PBEsol+DMFT predicts that rhombohedral Mo2SnN (R3m, rhombohedral) has a calculated E_g of 0.00 eV.

MS0 gives beta-TaNO (P21/c) a calculated E_g of 2.17 eV. Measurements on it find a band gap of 2.5 eV.

HISS gives monoclinic Pb2Mn2S3Te (Pm, monoclinic) (remark: not the ground state) a calculated E_g of 2.10 eV.

HSE06 gives GaAl2BAs4 (Amm2) (on the lattice of GaAl2BP4) a calculated E_g of 1.22 eV.

SCAN+rVV10 gives ThSi2-type YSi2 (I41/amd) (+3% biaxial strain in the (110) plane) a calculated E_g of 0.00 eV. In the lab, unstrained YSi2 (phase not stated) shows a band gap of 0 eV (metallic, no gap).

HSE06 gives orthorhombic Hf3TiCN3 (Amm2, orthorhombic) a calculated E_g of 0.00 eV.

HSE12 predicts that monoclinic CdAu2Sn (Pm, monoclinic) (on the lattice of MgAu2Sn) has a calculated E_g of 0.00 eV.

PBEsol+D3(BJ) predicts that AlSiCN (P3m1) (+3% biaxial strain in the (11-20) plane) has a calculated E_g of 2.85 eV.

LDA predicts that monoclinic Ag3Mg2BiO6 (C2/m, monoclinic) (remark: doubtful: the gap is so narrow that the bands may be crossed or inverted) has a calculated E_g of 0.11 eV.

HSE03 predicts that hexagonal CuSiNS (P6_3mc, hexagonal) has a calculated E_g of 0.00 eV.

HSE12s gives orthorhombic Hf6TeSe3 (Amm2, orthorhombic) a calculated E_g of 0.00 eV.

HSE06 gives tetragonal BaZr2As2 (I4/mmm, tetragonal) a calculated E_g of 0.00 eV.

PBEsol predicts that Co2SnPb3 (Fmm2) has a calculated E_g of 0.00 eV.

r²SCAN0 predicts that In2AlAs2Sb (I-4m2) has a calculated E_g of 1.59 eV.

PBE0-1/3 gives tetragonal MgBi2O6 (P4_2/mnm, tetragonal) (+1% uniaxial strain along [001]) a calculated E_g of 2.32 eV. In the lab, unstrained MgBi2O6 (P42/mnm) shows an optical gap of 1.61 eV (diffuse reflectance).

revPBE0 gives BeTe (F-43m) (+0.75% shear strain between [110] and [001]) a calculated E_g of 3.42 eV. When unstrained BeTe (F-43m) is measured, the band gap is 2.8 eV (indirect).

HSE06+D3(BJ) gives trigonal WMoSSe3 (P3m1, trigonal) a calculated E_g of 1.10 eV.

HSE06 gives MoWN2 (P-6m2) a calculated E_g of 0.00 eV.

HSE06 gives trigonal Ca2H2O2ClBr (P3m1, trigonal) a calculated E_g of 5.70 eV.

r²SCAN+D3(BJ)-ATM gives monoclinic RbAgZnS2 (C2/c, monoclinic) (on the lattice of RbNaZnS2) a calculated E_g of 1.48 eV. In the lab, unstrained RbAgZnS2 (alloy, I4/mmm) shows a band gap of 2.05 eV (UV-vis diffuse reflectance).

TPSSh gives Pb3SnSe4 (R-3m) a calculated E_g of 0.47 eV.

HSE12s gives monoclinic ScInAl2N4 (Cm, monoclinic) a calculated E_g of 3.67 eV.

HSE06 predicts that rhombohedral LiInSn2O6 (R3, rhombohedral) has a calculated E_g of 3.33 eV.

HSE06 gives tetragonal YCuAu2 (I4/mmm, tetragonal) a calculated E_g of 0.00 eV.